DFT results

B1 Ba2 N1 O6 [P21/m] by DFT (r2SCAN) -> formation energy -2.2 eV/atom
Bi1 K5 O4 [Cm] by DFT (r2SCAN) -> density 3.41 g/cm³, energy above competing phases 68 meV/atom, cohesive energy 3.14 eV/atom
Mn1 Ni1 Sn1 [F-43m] by DFT (r2SCAN) -> density 7.52 g/cm³, energy above competing phases -5 meV/atom, cohesive energy 3.91 eV/atom, states at Fermi level 0.60 per eV per atom
Ca1 Na2 O4 Si1 [P21/m] by DFT (r2SCAN) -> volume 12 Å³/atom [experimental value: Ca1 Na2 O4 Si1 (P213): volume 13.08 Å³/atom (diffraction)]
monoclinic AlNbO4 by r2SCANh -> calculated band gap 5.0 eV
Br1 Cl2 Rb1 [Cccm] by DFT (r2SCAN) -> formation energy -1.1 eV/atom [experimental value: Br1 Cl2 Rb1 (phase not stated): formation enthalpy -116.2 kcal/mol (298 K)]
Au1 Sc1 Si1 [F-43m] by r2SCAN+rVV10 -> shear modulus 52.9 GPa, Young's modulus 138 GPa
Al4P2Se3 [Cc] by hybrid DFT (HSE06) -> calculated least direct gap 2.51 eV, density 3.24 g/cm³
Ba3 Se7 Th1 [Imm2] by DFT (r2SCAN) -> density 5.62 g/cm³, energy above competing phases -13 meV/atom, cohesive energy 4.62 eV/atom
Ga3 Ir3 Ti2 V1 [P63/mcm] by DFT (PBE) -> formation energy -0.6 eV/atom
Cr1 Mn1 O5 [C2/c] by r2SCAN+U -> formation energy -1.6 eV/atom
orthorhombic-II ZrO2 by DFT (PBE) -> shear modulus 84 GPa, Young's modulus 221 GPa [experimental value: ZrO2 (monoclinic, P21/c): shear modulus 97 GPa (polycrystal, extrapolated to zero porosity); ZrO2 (phase not stated): Young's modulus 200 GPa (ceramic, in tension)]